Simulation summary

formula, symmetry, case, functional, theoretical smallest direct gap [eV], lab value
davemaoite (CaSiO3), Pm-3m, -, optPBE-vdW, 4.611, -
BeO, P42/mnm, -, DD-PBE0, 10.70, "BeO (wurtzite, P63mc): band gap = 10.6 eV"
YSc2AlN4, Cmmm, "(010) biaxial strain, ε = +3.6%", r2SCANh, 1.292, -
RbSnP, R3m, in the KSnP lattice, PBEsol+D3, 0.885, -